Simulation summary

Calculations on griceite (LiF) ((111) in-plane biaxial strain of +1%) with DFT (PBE) (remark: doubtful) yield a hole mass (harmonic mean over directions) of 2.422 m_e.
With DFT-LDA, we obtain for niobium carbide (NbC) (space group P-6m2, #187) a bulk modulus of 299 GPa. Experiment gives NbC (Fm-3m) a bulk modulus of 307 GPa (initial value from lattice parameter compression, shock-based marker pressure scale, high-pressure X-ray diffraction).
Calculations on cristobalite-like BPO4 (under biaxial strain of +1.5% in the (110) plane, other dimensions fixed) with PBEsol+D3 yield an energy relative to the unstrained cell of 2.889 meV/atom and a mean in-plane stress, positive in tension of 2.993 GPa.
Calculations on NaCl-type YAs ((001) in-plane biaxial strain of -3%) with r2SCAN meta-GGA (remark: doubtful) yield a Drude plasma energy (in the basal plane) of 2.133 eV.
With r2SCAN meta-GGA, we obtain for ScAs (space group Fm-3m) (on the lattice of ScS) a density of states within about 0.2 eV of the Fermi level of 0.112 states/eV per atom.
Calculations on CrB-type NbB with RPBE yield an energy of formation of -0.80 eV per atom.
Calculations on magnesium zinc oxide (MgZnO2) (space group P4/mmm, #123) with GW (G₀W₀@PBE) yield a calculated band gap of 3.49 eV. Experiment gives MgZnO2 (alloy, P63mc) a band gap of 4.5 eV (film).
Calculations on intermetallic HfTaCu2 (space group P-6m2, #187) (keeping the TiTaCu2 lattice) with DFT (PBEsol) yield a density of states within about 0.2 eV of the Fermi level of 0.679 states/eV per atom, a mean Fermi velocity of 3.402 10⁵ m/s, a Drude plasma energy (mean over directions) of 4.792 eV, a Drude plasma energy (in the basal plane) of 4.732 eV, a Drude plasma energy (along c) of 4.910 eV and a resistivity times mean free path, ρλ (mean over directions) of 11.53 10⁻¹⁶ Ω m².
Calculations on NaInO2 (space group R-3m) with TASK yield a calculated band gap of 3.83 eV. When NaInO2 (R-3m) is measured, the band gap is 3.9 eV (powder).
With DFT-LDA, we obtain for gallium aluminum phosphide (Ga3AlP4) (space group P-43m, #215) (keeping the Ga3AlAs4 lattice) a mean electron mass of 0.09 electron masses.
With r2SCAN meta-GGA, we obtain for Lu (space group P63/mmc, #194) ((0001) in-plane biaxial strain of +1%) (remark: without LO-TO splitting) a top optical phonon of 129 cm⁻¹.
Calculations on half-Heusler NiScSb ((001) in-plane biaxial strain of +2.25%) with vdW-DF-cx yield an energy relative to the unstrained cell of 13.36 meV/atom and a mean in-plane stress, positive in tension of 4.885 GPa.